Computed values

crystal; space group; system; theory; remark; result; experiment
ZrMo3S6Te2; P3m1; neutral Mo on the Te site (Mo_Te) (site 1 of 2), 36-atom cell; vdW-DF-cx; -; density of states N(E) averaged over approximately EF ± 0.4 eV 0.388 states/eV per atom; -
Fe4CoPt3; C2/m; -; HSE06; -; "density of states N(E) averaged over approximately EF ± 0.4 eV 0.310 states/eV per atom; spin polarization ratio near the Fermi energy -35.10 %; highest spin moment of any atom 3.554 μ_B"; -
Ba2LaRuO6; R-3; -; optPBE-vdW; not the ground state; highest spin moment of any atom 1.966 μ_B; Ba2LaRuO6 (P-1): ordered moment 1.96 μB (powder, for Ru, neutron diffraction)
(110) ZrRhCuIn surface; F-43m; 4.5 Å film; PET-OMAD-S (machine-learned potential); -; surface formation energy 1.5 J/m^2; -
EuFe4P12; Im-3; -; LDA+U; -; "density of states N(E) averaged over approximately EF ± 0.4 eV 0.669 states/eV per atom; spin polarization ratio near the Fermi energy 10.30 %; highest spin moment of any atom 6.539 μ_B"; -
Co3Ni4Cu; P2/m; neutral C interstitial, 32-atom cell; r²SCAN; -; "density of states N(E) averaged over approximately EF ± 0.4 eV 0.947 states/eV per atom; spin polarization ratio near the Fermi energy -69.10 %; net spin magnetic moment per cell 30.83 μ_B; highest spin moment of any atom 1.986 μ_B"; -
Y6Ge2SbSe3; P-1; neutral Sb on the Se site (Sb_Se) (site 1 of 2), 36-atom cell, from the pure elements; rMS-RPBEl; doubtful: it includes the strain energy of another functional's geometry; formation enthalpy 1.6 eV; -
(001) CaCO3 surface; P-1; 12.5 Å film; HSE06; -; "mean NN distance 1.487 Å; film thickness measured between the outermost atomic centers 10.58 Å; smallest interatomic separation 1.270 Å"; -
Ga4Al3P7; Imm2; -; LC-ωPBE; -; "calculated widest DOS gap near the Fermi level EF 6.602 eV; calculated energy separation between the highest filled and lowest empty states 6.602 eV"; -
Sr3Pd2Ge4; C2/m; -; MACE-MPA-0 (machine-learned potential); -; volume 25 Å^3/atom; -
(10-10) Sc3RhAl3Sn2 surface; P-62m; 18.0 Å film; PBEsol; -; calculated E_gap 0.0 eV; -
Cu2HgSiS4; Pmn21; V substituting for Si, 1 in 4; PBEsol; -; "net spin magnetic moment per cell 1 μ_B; highest spin moment of any atom 0.844 μ_B"; -
LaScTl2Se4; P2/m; neutral Sc vacancy, 32-atom cell, from the pure elements; r2SCAN+rVV10; doubtful: the cell, or its vacuum, may be too small for this result; formation enthalpy 6.9 eV; -
Ag4Cu4PO5; C2; far pair; OFR2; -; density of states N(E) averaged over approximately EF ± 0.4 eV 0.295 states/eV per atom; -
Sc3Rh2Pt; P4/mmm; (101) surface, 9.1 Å film; HSE06; -; E_vac − EF 3.2 eV; -
Ti3Al; P63/mmc; (10-11) surface, 16.8 Å film; HISS; -; E_vac − EF 3.9 eV; -
Ti2GaN; P63/mmc; Ge substituting for Ga, 1 in 8; r2SCAN+rVV10; -; density of states N(E) averaged over approximately EF ± 0.4 eV 0.412 states/eV per atom; -
HfSn2S6; -; sheet; sX-LDA; -; "calculated widest DOS gap near the Fermi level EF 1.506 eV; calculated energy separation between the highest filled and lowest empty states 1.506 eV"; -
MoSeTe; P63mc; -; HSE06; -; "calculated widest DOS gap near the Fermi level EF 1.156 eV; calculated energy separation between the highest filled and lowest empty states 1.156 eV"; -
α-NdB3O6; -; La substituting for Nd (La_Nd), 1 in 4; PBEsol; -; "a 9.778 Å; unit-cell parameter b 8.061 Å; unit cell dimension c 6.369 Å; average distance from the dopant site to its 10 nearest neighbors 2.573 Å; relative change in mean atomic volume 1.120 %"; -
LaPbO; P4/nmm; -; SevenNet-0 (machine-learned potential); -; "Voigt–Reuss–Hill shear modulus 15.09 GPa; isotropic Young's modulus in the Voigt–Reuss–Hill (VRH) scheme 41.19 GPa; elastic stiffness constant C11 87.02 GPa; elastic stiffness constant C12 48.49 GPa; elastic stiffness constant C13 36.74 GPa; elastic stiffness constant C33 57.35 GPa"; -
Ca3Ni6Cu2Al; C2/m; -; r²SCAN; -; density of states N(E) averaged over approximately EF ± 0.4 eV 0.607 states/eV per atom; -
Pb4MgSeS4; I4/m; -; WC; doubtful: it includes the strain energy of another functional's geometry; alloy formation enthalpy from the I4 parent compounds Pb4MgS5 and Pb4MgSe5 3.262 meV/atom; -
Pb3Sn3SSe5; P3m1; neutral vacant Pb site (Va_Pb) (site 2 of 3), 36-atom cell; r²SCAN; doubtful: the cells may differ in a second way, such as a distortion that only some of them made, so their differences needn't come from the stated change; maximum host-atom displacement 0.285 Å; -
(001) GeO2 surface; C2/m; 6.0 Å film; PBEsol; -; electron affinity 5.6 eV; -
LuBiO4; C2/c; S substituting for O (S_O) (3-fold site), 1 in 16; PBEsol; -; substitution energy 3.1 eV; -
Hf2Zr4CN5; Pmmm; neutral Zr vacancy (site 1 of 3), 48-atom cell, from the pure elements; PET-MAD-S 1.6 (machine-learned potential); -; formation enthalpy 4.2 eV; -
Mn4AlSnC2; P-6m2; -; PBEsol; not the ground state; "density of states N(E) averaged over approximately EF ± 0.4 eV 0.719 states/eV per atom; spin polarization ratio near the Fermi energy -16.39 %; highest spin moment of any atom 1.767 μ_B"; -
CdCo2F6; P-31m; -; HSE06; -; volume 13 Å^3/atom; -
CaPd2InGa; -; (100) film, about 9 Å thick (on the ordered crystal's own axes), with Sn for the outermost Ga; HSE06; -; density of states N(E) averaged over approximately EF ± 0.2 eV 0.468 states/eV per atom; -
Pb3Sn3SeTe5; P2/m; (110) surface, 11.6 Å film; HSE06; -; electron affinity 3.9 eV; -
(010) TiV2C surface; Cmcm; 8.6 Å film; SevenNet-0 (machine-learned potential); -; surface formation energy 2.4 J/m^2; -